First-principles data

Q: What does HSE06 give for Tl<sub>2</sub>CdGeS<sub>4</sub> (I-42m, no. 121)?
A: The calculated band gap is 1.64 eV.

Task: estimate the TM result for platinum incorporated on the palladium sublattice in Ti<sub>6</sub>PdAu intermetallic (Pm-3, no. 200) (1/4 substitution).
Answer: density of states within about 0.4 eV of the Fermi level 1.212 states/eV per atom

Task: estimate the HSE06 result for the (110) surface of BeGeN2 (I-42d) (8.9 Å film).
Answer: calculated smallest direct gap 3.450 eV
Experiment gives bulk BeGeN2 (Pmc21) a band gap of 4.9 eV (powder, diffuse reflectance).

Q: What does PBEsol give for a neutral Li interstitial in Si5C3 (P3m1) (32-atom cell)?
A: The density of states within about 0.4 eV of the Fermi level is 0.174 states/eV per atom.

Task: estimate the HSE06+D3(BJ) result for the neutral selenium vacancy (site 4 of 5) in zirconium tin selenide (ZrSn<sub>4</sub>Se<sub>10</sub>) (P-3m1, no. 164) (45-atom supercell, referenced to the pure elements) (remark: doubtful: it includes the strain energy of another functional's geometry).
Answer: defect formation energy 1.64 eV

Q: What does r²SCAN+SOC give for a neutral Ag-on-Sn antisite (site 2 of 3) in La2AgAu3Sn4 (P-4m2) (30-atom cell)?
A: The density of states within about 0.4 eV of the Fermi level is 0.357 states/eV per atom.

Task: estimate the PET-OMAD-S (machine-learned potential) result for Na<sub>2</sub>Li<sub>2</sub>CaBi<sub>2</sub> intermetallic (R-3m, no. 166).
Answer: energy of formation -0.61 eV/atom

Task: estimate the r²SCAN+rVV10 result for platinum incorporated on the iridium sublattice in Ti<sub>2</sub>CrIr intermetallic (P4/mmm, no. 123) (1/8 substitution) (remark: doubtful: the cells may be in different spin or electronic states, so their differences needn't come from the stated change).
Answer: density of states within about 0.4 eV of the Fermi level 0.599 states/eV per atom and net spin moment of the cell 6.38 μB

Task: estimate the SCAN+rVV10 result for MgMnTeSe (Pmm2).
Answer: largest spin moment on one atom 4.421 μB and energy of mixing from MgMnTe2 and MgMnSe2 in the P-4m2 structure 16.45 meV/atom

Q: What does OFR2 give for zinc incorporated on the cobalt sublattice in ZrIrCo<sub>4</sub> intermetallic (F-43m, no. 216) (1/16 substitution)?
A: The density of states within about 0.4 eV of the Fermi level is 1.141 states/eV per atom, the spin polarisation near the Fermi level is -56.47 %, the net spin moment of the cell is 22.52 μB and the largest spin moment on one atom is 1.540 μB.

Task: estimate the vdW-DF3-opt1 result for neutral hydrogen at an interstitial site in Hf<sub>6</sub>PtAl<sub>2</sub> intermetallic (P-62m, no. 189) (27-atom supercell, referenced to the pure elements) (remark: doubtful: it includes the strain energy of another functional's geometry).
Answer: defect formation energy -0.82 eV

Q: What does r²SCAN+D3(BJ)+SOC give for sodium mercury fluoride (Na<sub>3</sub>HgF<sub>6</sub>) (R3, no. 146) (remark: doubtful: the average over energy may be far from the value at the Fermi level itself, and can even change the other way)?
A: The density of states within about 0.4 eV of the Fermi level is 0.550 states/eV per atom.